{"compound": "bismuth bromide", "system": "two-dimensional crystal", "method": "PBE+D3", "calculated VBM–CBM gap [eV]": 2.95}
{"compound": "rhombohedral K5Cl3Br2", "space_group": "#166", "method": "DFT (PBEsol)", "calculated VBM–CBM gap [eV]": 4.55}
{"compound": "cubic indium nitride", "space_group": "#216", "method": "revPBE", "calculated VBM–CBM gap [eV]": 0.00, "observed": "band gap 0.61 eV (zincblende, direct)"}
{"compound": "Sb2SeTe2", "space_group": "R3m", "system": "sheet, 3 layers", "method": "r²SCAN+D3(BJ)", "remark": "doubtful", "calculated VBM–CBM gap [eV]": 0.15, "observed": "bulk Sb2SeTe2 (R-3m): band gap 0.34 eV (296 K, optical transmission)"}
{"compound": "Cs2HF", "space_group": "R-3m", "system": "(11-20) surface, 6.6 Å film", "method": "HSE06@PBE", "calculated VBM–CBM gap [eV]": 3.09}
{"compound": "NaCl-type strontium telluride", "system": "(1 1 0) slab, 11.7 Å film", "method": "PW91", "calculated VBM–CBM gap [eV]": 1.39, "observed": "bulk SrTe (Fm-3m): smallest direct gap 3.6 eV (optical spectroscopy)"}
{"compound": "Mg2CaCl6", "space_group": "C2/m", "method": "HSE06 hybrid DFT", "calculated VBM–CBM gap [eV]": 6.55}
{"compound": "zinc-blende silicon carbide", "method": "revPBE", "calculated VBM–CBM gap [eV]": 1.38, "observed": "band gap 2.2 eV (3C, 298 K)"}
{"compound": "TiRuV2O6", "space_group": "R3", "method": "revPBE", "calculated VBM–CBM gap [eV]": 0.00}
{"compound": "CsRb3Cl2Br2", "space_group": "I4/mmm", "method": "HSE06@PBE", "calculated VBM–CBM gap [eV]": 5.57}
{"compound": "tetragonal LaOBiTe2", "space_group": "#129", "method": "HSE06 hybrid DFT", "calculated VBM–CBM gap [eV]": 1.04}
{"compound": "monoclinic PtPdSe3S", "space_group": "#4", "method": "HSEsol", "calculated VBM–CBM gap [eV]": 1.03}
{"compound": "trigonal cadmium zinc telluride (CdZnTe2)", "space_group": "#156", "method": "HSE06@PBE", "calculated VBM–CBM gap [eV]": 1.39}
{"compound": "Ge4H", "system": "two-dimensional crystal", "method": "HSE06 hybrid DFT", "calculated VBM–CBM gap [eV]": 0.77}
{"compound": "CdMnZnTe3", "space_group": "Imm2", "system": "(010) surface, 6.6 Å film", "method": "DFT-LDA", "calculated VBM–CBM gap [eV]": 0.00}
{"compound": "monoclinic silicon", "space_group": "#12", "system": "(0 0 1) slab, 4.7 Å film, hydrogen-capped", "method": "HSE06 hybrid DFT", "calculated VBM–CBM gap [eV]": 2.67, "observed": "bulk Si (diamond, Fd-3m): band gap 1.14 eV (298 K)"}